DFT results

According to HSE06 hybrid DFT, In₃Ga₂P₃As₂ [No. 44] ((010) biaxial strain, ε = -0.75%) has a computed direct gap Eg,dir of 1.440 eV. At the DFT (PBEsol) level, HfTiB₂ [No. 26] ((001) biaxial strain, ε = -4.5%) shows a longest Hf–neighbour distance in the first coordination sphere of 2.497 Å and a strain perpendicular to the (001) plane of 2.593 %. At the DFT (PBE) level, a sheet of Al6TeS2Se3 (remark: doubtful) shows an ionization potential of 5.8 eV. At the PET-OMat-S (machine-learned potential) level, Ir₂TlPb₂ [No. 164] shows a volume of 23 Å3/atom. According to DFT (PBE), Fe2IrNi5 [I4/mmm] (at 8 GPa) has a computed bandgap of 0.0 eV. As measured, PtAl (FeSi type (B20), P213) at ambient pressure has a = 4.864 Å. As measured, PtAl (P213) at ambient pressure has a density of 12.8 g/cm³ (X-ray). According to r2SCAN meta-GGA, FeSi-type PtAl (9 GPa) has a unit cell dimension a of 4.813 Å, a density of 13.23 g/cm³, a mean nearest-neighbour distance of 2.572 Å, a shortest Pt–neighbor distance in the first coordination shell of 2.572 Å, a longest Pt–neighbour distance in the first coordination sphere of 2.587 Å and a relative change in volume ΔV/V0 of -3.912 %. According to HSE06@PBE, InGa₂AlO₆ [No. 146] ((0001) biaxial strain, ε = -1.2%) has a computed bandgap of 4.5 eV. According to DFT (PBEsol), Lu₂GaAlO₆ [No. 146] (remark: without LO-TO splitting) has an ω_max(Γ) of 662 cm⁻¹. In experiments on CsBr (Pm-3m), the highest zone-centre phonon is 76.39 cm⁻¹ (measured phonon dispersion). According to DFT-LDA, CsCl-type cesium bromide (remark: without LO-TO splitting) has an ω_max(Γ) of 84 cm⁻¹. At the r2SCAN meta-GGA level, LiPdGaF6 [P-31c] shows an average DOS within approximately ±0.4 eV of the Fermi level of 0.566 states/eV per atom. According to LDA (VWN), MnFePtNi [Pmmm] has an average DOS within approximately ±0.2 eV of the Fermi level of 1.254 states/eV per atom, a DOS spin polarization near EF of -21.72 % and a maximum local spin moment of 3.163 μB. According to DFT (PBEsol), TaNbAl4 [P2] has a computed bandgap of 0.0 eV. At the DFT (PBE) level, CoNiSi₄ [No. 123] ((001) biaxial strain, ε = +1.5%) shows an average DOS within approximately ±0.2 eV of the Fermi level of 0.195 states/eV per atom, a total energy per atom referenced to zero strain of 3.318 meV/atom and an average in-plane stress (σxx + σyy)/2 (tensile > 0) of 2.968 GPa. According to PBEsol+U, Pb₃HfTi₂O₉ [No. 99] has an electron effective mass m* of 0.33 mₑ. According to revPBE, KGeAsCl₂ [No. 187] (1.5 GPa) has a volume of 30 Å3/atom. According to GFN1-xTB (tight binding), InGaAlP₃ [No. 44] has a volume of 23 Å3/atom. At the DFT (PBEsol) level, VNiP [No. 216] shows a magnetic moment per atom of 0.6 μB per atom. According to GW (G0W0 from LDA), Mg₃PSb [No. 156] (6 GPa) has a computed direct gap Eg,dir of 1.391 eV. At the PBE0@PBE level, PbMgS2 [R3m] shows a computed direct gap Eg,dir of 3.093 eV. At the rev-vdW-DF2 level, Sc₃Al₂InN₆ [No. 157] shows a formation energy of -1.5 eV/atom. Experiment gives unstrained Ag2Te (P21/c) a volume of 22.61 Å³/atom (diffraction). At the r2SCAN meta-GGA level, β-silver(I) telluride ((010) biaxial strain, ε = -0.8%) shows a volume of 23 Å3/atom. According to r2SCAN meta-GGA, IrRh₂Co₉ [No. 189] has a magnetic moment per atom of 1.5 μB per atom. According to SevenNet-0 (machine-learned potential), Au₂In₆Bi [No. 164] has a min. optical phonon freq. at Γ (imag. as negative) of 10.58 cm⁻¹. According to PET-OMat-S (machine-learned potential), B3 zinc(II) oxide ((111) biaxial strain, ε = -1.5%) has a min. optical phonon freq. at Γ (imag. as negative) of 373.3 cm⁻¹. According to PBE+D4, Ga₂SeS [No. 187] has a volume of 23 Å3/atom. Measurements on K0.5Bi0.5TiO3 (alloy, P4mm) at ambient pressure find an optical gap of 3.01 eV (ceramic, direct, (αhν)^2 plot, UV-visible Tauc plot). At the DFT (PBE) level, KBiTi₂O₆ [No. 38] (8 GPa) shows a computed bandgap of 2.5 eV. According to DFT (PBE), A15 vanadium-gallium has a density of states at the Fermi level of 2.156 states/eV per atom. According to DFT (PBEsol), YAl₃N₄ [No. 156] has a min. optical phonon freq. at Γ (imag. as negative) of 76.07 cm⁻¹, an orientationally averaged electronic relative permittivity εr,∞ of 5.758, an orientationally averaged refractive index in the long-wavelength limit of 2.400 and a Δn (ne − no) of -0.105. At the MACE-MPA-0+D3(BJ) (machine-learned potential) level, W₂Mo₂S₇Se [No. 156] (ε_biax = -1.5% in the (0001) plane, all other strains zero) shows a total energy per atom referenced to zero strain of 8.727 meV/atom and an average in-plane stress (σxx + σyy)/2 (tensile > 0) of -5.386 GPa. At the MACE-MPA-0 (machine-learned potential) level, Y₂ScGaO₆ [No. 146] shows a formation energy of -3.2 eV/atom. At the SevenNet-l3i5 (machine-learned potential) level, Ge₇C [No. 38] shows a modulus of rigidity (Hill average) of 19.23 GPa and a Young's modulus (Voigt–Reuss–Hill average) of 52.41 GPa. At the AM05 level, Sc₂O₂Se [No. 139] (remark: without LO-TO splitting) shows an ω_max(Γ) of 599 cm⁻¹.